CaLa4Ti4O15 (P-3c1): calculated and measured properties

### Static dielectric constant
| source | value | notes |
|---|---|---|
| GGA-PBEsol | 80.4 | calculated |
| r²SCAN | 79.8 | calculated |
| experiment | 41 | hexagonal perovskite, ceramic, at microwave frequency |

### Band gap
| source | value | notes |
|---|---|---|
| GGA-PBEsol | 2.77 eV | calculated |
| r²SCAN | 3.19 eV | calculated |
| experiment | 3.79 eV | powder, diffuse reflectance onset |